Simulation summary

SnGe2Se3 (Cm, #8), shear strain of +4.5% between the [001] and [010] directions | DFT-PBEsol | energy relative to the unstrained structure: 1.228 meV atom⁻¹ | τ_shear: 0.460 GPa
Cs2MnCoI6 (P-3m1) | DFT-PBE | near-Fermi-level density of states (DOS, window half-width ≈ 0.2 eV): 0.633 states/eV per atom | spin polarisation of the electronic states near the Fermi level: 98.71 % | maximum local spin moment: 4.253 Bohr magnetons
CuAlTe2 (P3m1, #156), -3% biaxial strain parallel to (0001) | DFT-PBEsol | min. optical phonon freq. at Γ (imag. as negative): 33.59 cm-1
ScNiO3 (R3, #146) | DFT-PBEsol (remark: doubtful: the cells may be in different spin or electronic states, so their differences needn't come from the stated change) | heat of formation: -2.10 eV atom⁻¹
CaCo2HfO6 (R32, #155) | MACE-MPA-0 (machine-learned potential) | volume per atom: 10.3 A^3/atom
YPaO4 (I41/amd, #141), +1.5% biaxial strain parallel to (001) | DFT-HSE06 | calculated E_gap: 4.37 eV
PdPtSTe (Pmm2) | DFT-PBEsol | ⟨vF⟩: 3.167 10⁵ m/s
Ti2TaMoSi4 (Pmm2, #25), +0.75% biaxial strain parallel to (001) | DFT-PBE | volume per atom: 15.2 A^3/atom
Al5PAs4 (R3m), +3% biaxial strain in the (0001) plane | DFT-PBE | out-of-plane strain ε⊥ for the (0001) orientation: -1.391 %
BaTe2 (I4/mcm, #140), +2% biaxial strain parallel to (001) | PBE0 | calculated minimum direct band gap: 2.701 eV
SnSiTe (P4/nmm, #129), under biaxial strain of +2.4% in the (001) plane, other dimensions fixed | r2SCAN+rVV10 | average nearest-neighbour interatomic distance: 2.934 Å | shortest bond length from Te to its first coordination sphere: 3.050 Å | distance from Te to its farthest first-shell neighbor: 3.050 Å
HgBe3S2Se2 (Pmm2, #25) | DFT-PBEsol | heat of formation: -0.69 eV atom⁻¹
YInAlN3 (P3m1, #156) | DFT-PBE | volume per atom: 12.1 A^3/atom
Nb6CoCu (Pm-3, #200), -0.8% [001] uniaxial strain | DFT-PBEsol | near-Fermi-level density of states (DOS, window half-width ≈ 0.2 eV): 0.951 states/eV per atom | energy relative to the unstrained structure: 1.169 meV atom⁻¹ | uniaxial stress σ (positive in tension): -2.728 GPa
MoRe2O9 (P4/mmm, #123) | DFT-PBE | volume per atom: 13.5 A^3/atom
In3GaSb2P2 (Cmm2, #35), pressurized to 4 GPa | DFT-r2SCAN (remark: without LO-TO splitting) | highest-frequency Γ mode without LO–TO splitting: 325 cm-1
V2CO (R-3m, #166), -3% biaxial strain parallel to (0001) | DFT-PBEsol | lattice constant a: 2.837 Å | lattice constant c: 14.95 Å | density: 6.207 g cm⁻³ | average nearest-neighbour interatomic distance: 2.009 Å | shortest bond length from O to its first coordination sphere: 2.172 Å | distance from O to its farthest first-shell neighbor: 2.172 Å
Sc3InGa2N6 (C2/m, #12), 53% unlike-species pairs, C2/m ordering | DFT-HSE06 | calculated E_gap: 2.84 eV
MnFe2O4 (Fd-3m, #227) | DFT-PBE | magnetization M: 1.00 μ_B/atom; vs measured: saturation moment per atom 0.714 μB (spinel)
ZrNbIr2 (Amm2, #38) | PET-OMat-S (machine-learned potential) | min. optical phonon freq. at Γ (imag. as negative): 89.39 cm-1
ZrSi (Cmmm, #65), with the lattice vectors of TiSi | DFT-PBEsol (remark: without LO-TO splitting) | highest-frequency Γ mode without LO–TO splitting: 445 cm-1
AlCNi3 (Pm-3m) | DFT (LDA) | K0: 248 GPa
D023 HfAl3, +1.5% biaxial strain parallel to (100) | DFT-r2SCAN | near-Fermi-level density of states (DOS, window half-width ≈ 0.2 eV): 0.268 states/eV per atom | energy relative to the unstrained structure: 5.634 meV atom⁻¹ | mean biaxial stress (tension positive): 3.526 GPa
Mg3ZnSe4 (Pm-3m, #221) | SevenNet-0 (machine-learned potential) (remark: without LO-TO splitting) | highest-frequency Γ mode without LO–TO splitting: 204 cm-1
GeSi2 (P3m1, #156) | GFN1-xTB (tight binding) | volume per atom: 22.8 A^3/atom
SnGeSeTe (R3m, #160) | DFT-PBE | heat of formation: -0.26 eV atom⁻¹
Na2NiO2 (Cmc21, #36) | DFT-PBE | min. optical phonon freq. at Γ (imag. as negative): 27.72 cm-1
Ni4CuAl5 (P4/m, #83) | WC (remark: doubtful: the average over energy may be far from the value at the Fermi level itself, and can even change the other way) | near-Fermi-level density of states (DOS, window half-width ≈ 0.2 eV): 0.349 states/eV per atom
YbMn2SbBi (P3m1), +0.8% uniaxial strain along [0001] | DFT-PBEsol (remark: 4f moments left out) | maximum local spin moment: 3.726 Bohr magnetons | energy relative to the unstrained structure: 0.234 meV atom⁻¹ | uniaxial stress σ (positive in tension): 0.374 GPa; vs measured: unstrained YbMn2SbBi (alloy, P-3m1): ordered moment 3.5 μB (for Mn, 2 K, neutron diffraction)
SnGeSbGaSe5 (P3m1, #156) | optB88-vdW (remark: doubtful: the gap is so narrow that the bands may be crossed or inverted) | calculated minimum direct band gap: 0.447 eV
GeO2 (P6322, #182) | HSE06@PBE | calculated minimum direct band gap: 5.285 eV; vs measured: GeO2 (rutile, P42/mnm): band gap 4.6 eV
beta-NaS, -0.5% [0001] uniaxial strain | CHGNet 0.3.0 (machine-learned potential) | volume per atom: 23.1 A^3/atom; vs measured: unstrained NaS (R-3m): volume 26.23 Å³/atom (diffraction)